DFT results

Q: What does DFT (r2SCAN) give for Ca2Hf3Sb2O13 [No. 2] (NSP calculation)?
A: The volume is 12.8 Å³ per atom.

Q: What does r²SCAN+U give for Li3Cr2SiF12 [No. 70]?
A: The volume is 11.3 Å³ per atom.

Task: estimate the DFT (PBE) result for FeP [No. 131].
Answer: volume 12.3 Å³ per atom
Experiment gives FeP (Pna21) a volume of 11.65 Å³/atom (diffraction).

Q: What does DFT (r2SCAN) give for U2MoOsC4 [No. 31]?
A: The volume is 12.5 Å³ per atom.

Q: What does DFT (r2SCAN) give for TiFe7 [No. 229]?
A: The volume is 12.0 Å³ per atom.

Task: estimate the r²SCAN+D4 result for Zr2TiO3S3 [No. 157].
Answer: volume 16.4 Å³ per atom

Task: estimate the r²SCAN+rVV10 result for Mg-stabilized sodium beta″-alumina (Na2MgAl10O17) [No. 160].
Answer: volume 10.2 Å³ per atom

Task: estimate the hybrid DFT (HSE06) result for NH4F [No. 186].
Answer: volume 10.2 Å³ per atom
When it is measured, the volume is 10.17 Å³/atom (diffraction).

Q: What does DFT (r2SCAN) give for Nb3Si [No. 63]?
A: The volume is 17.1 Å³ per atom.
Measurements on Nb3Si (Pm-3m) find a volume of 18.79 Å³/atom (diffraction).

Q: What does DFT (r2SCAN) give for LiAsH2 [No. 113]?
A: The volume is 15.2 Å³ per atom.

Q: What does DFT (r2SCAN) give for LiAgRuF6 [C2/c]?
A: The volume is 13.4 Å³ per atom.

Q: What does DFT (r2SCAN) give for LiMnWCl6 [No. 149]?
A: The volume is 23.2 Å³ per atom.